Computed values

r2SCAN run on rhombohedral BeCu4Hf [R3m, rhombohedral] finished: calculated E_gap = 0.0 eV
HSE06 run on orthorhombic GeNi8Sn2 [Immm, orthorhombic] finished: calculated E_gap = 0.0 eV
r²SCAN+U run on monoclinic F4MgMn [C2/c, monoclinic] finished: calculated E_gap = 4.4 eV
r2SCAN run on orthorhombic potassium pentafluorobismuthate(III) [Pnma, orthorhombic] finished: calculated E_gap = 5.3 eV
r²SCAN+rVV10 run on monoclinic F12IrSbXe [Cc, monoclinic] finished: calculated E_gap = 0.7 eV
HSE06 run on LaMn4P12 [Im-3] finished: calculated E_gap = 0.0 eV
HSE06 run on monoclinic FeO9Sr3Ta2 [C2/m, monoclinic] finished: calculated E_gap = 1.9 eV
HSE06 run on monoclinic C4H8ErNO8 [P21, monoclinic] (remark: 4f levels left out) finished: calculated E_gap = 6.2 eV
HSE06 run on orthorhombic O4PtZn2 [Imma, orthorhombic] finished: calculated E_gap = 2.3 eV
HSE06 run on tetragonal AuCuPdPt [P4mm, tetragonal] finished: calculated E_gap = 0.0 eV
HSE06 run on Fr4NpF10 [I4/m] finished: calculated E_gap = 1.8 eV
r2SCAN run on orthorhombic F7KLu2 [Cmmm, orthorhombic] finished: calculated E_gap = 6.6 eV
r²SCAN+rVV10 run on rhombohedral Cs4LaPm3Se8 [R-3m, rhombohedral] (remark: 4f levels left out) finished: calculated E_gap = 2.2 eV
HSE06 run on monoclinic cobalt(II) metavanadate [C2/c, monoclinic] finished: calculated E_gap = 3.2 eV
HSE06 run on monoclinic As2S3Sc6Te [C2/m, monoclinic] finished: calculated E_gap = 0.0 eV
HSE06 run on monoclinic K3LiNa2O6Te [Cc, monoclinic] finished: calculated E_gap = 4.2 eV
HSE06 run on tetragonal Al4HgMnSe8 [P-4, tetragonal] finished: calculated E_gap = 2.7 eV
HSE06 run on orthorhombic copper(II) tetracyanonickelate [Cmcm, orthorhombic] finished: calculated E_gap = 3.8 eV [experimental value: band gap = 2.7 eV (powder, diffuse reflectance edge)]
HSE06 run on BaAu4As2 [C2/m] finished: calculated E_gap = 0.0 eV
r²SCAN+rVV10 run on FeIn2Te4 [I-4] finished: calculated E_gap = 0.4 eV
HSE06 run on K3(AsF6)Cl2 [C2/m] finished: calculated E_gap = 5.0 eV
r2SCAN run on Ca6Si2O [Fm-3m] finished: calculated E_gap = 0.5 eV
HSE06 run on cubic BiLaNi [F-43m, cubic] finished: calculated E_gap = 0.6 eV
r2SCAN run on Ca2Zn3Al4Sn [P-4m2] finished: calculated E_gap = 0.0 eV
HSE06 run on half-Heusler DyPtSb (remark: 4f levels left out) finished: calculated E_gap = 0.8 eV
HSE06 run on monoclinic InK3Na2O4 [P21/c, monoclinic] finished: calculated E_gap = 3.6 eV
HSE06 run on trigonal BaCl6V2 [P-31m, trigonal] finished: calculated E_gap = 4.1 eV
HSE06 run on monoclinic C11H8F7N2O3PS [Pc, monoclinic] finished: calculated E_gap = 4.1 eV
HSE06 run on SrU(BO3)2 [R-3] finished: calculated E_gap = 3.4 eV
GW (G₀W₀@r²SCAN) run on GaAl3Sb4 [P-43m] finished: calculated E_gap = 1.3 eV
HSE06 run on monoclinic Br5CdRbSr [C2/c, monoclinic] finished: calculated E_gap = 4.6 eV
HSE06 run on CsK2Sn2Br7 [Imm2] finished: calculated E_gap = 2.3 eV